{"compound": "calcite-type InBO3", "space_group": "R-3c", "method": "HSE06, of the electrons alone, at long wavelengths", "birefringence Δn": 0.098, "real part of the refractive index": 1.816, "observed": "refractive index 1.8782 (at 589.3 nm, in the basal plane, minimum-deviation prism)"}
{"compound": "hexagonal La2O3", "space_group": "P-3m1", "method": "HSE06, of the electrons alone, at long wavelengths", "birefringence Δn": 0.028, "real part of the refractive index": 2.040, "observed": "refractive index 2.03 (at 589 nm, only one index listed)"}
{"compound": "monoclinic ZrW2O8 (zirconium tungstate)", "space_group": "C2/m", "method": "r²SCAN, of the electrons alone, at long wavelengths", "remark": "relaxed again to a c axis 8% longer than its try's", "birefringence Δn": 0.172, "real part of the refractive index": 1.940}
{"compound": "monoclinic CaNdMnTiO6", "space_group": "Pc", "method": "HSE06, on the structure from r²SCAN+U, of the electrons alone, at long wavelengths", "birefringence Δn": 0.070, "real part of the refractive index": 2.237}